First-principles data

* Ga1 In1 Li3 [R3m]: PET-OMAD-S (machine-learned potential) volume per atom 17 Å3/atom
* Cu1 Ga1 In1 Li1 O4 [P3m1]: revPBE+D3(BJ)+U volume per atom 12 Å3/atom
* Ag2 O8 Re1 Tc1 [I-4]: DFT-r2SCAN volume per atom 14 Å3/atom
* Ge3 Hf2 N8 Sn1 [Pm]: PET-MAD-S 1.6 (machine-learned potential) volume per atom 14 Å3/atom
* Ga2 Ta3 [P4/mbm]: DFT-PBEsol volume per atom 16 Å3/atom
* Al2 As3 Ga1 [I-4m2]: rev-vdW-DF2 volume per atom 24 Å3/atom
* Al2 In1 O6 Y1 [R32]: MACE-MPA-0 (machine-learned potential) volume per atom 10 Å3/atom
* TiWO4 [P-421m]: DFT (LDA) volume per atom 11 Å3/atom
* Bi1 S1 Sb1 Te2 [Cm]: MACE-MPA-0+D3(BJ) (machine-learned potential) volume per atom 30 Å3/atom
* Mg3ZnCd2O6 [Pm]: MACE-MPA-0 (machine-learned potential) volume per atom 14 Å3/atom
* Se [C2]: DFT (LDA) (remark: doubtful: it relaxed to a cell whose proportions differ from the given one's by over 8%) volume per atom 23 Å3/atom [measured: Se (P21/c): volume = 30.28 Å³/atom (diffraction)]
* Fe1 Ni2 Pt3 [P4/mmm]: EAM (force field) volume per atom 13 Å3/atom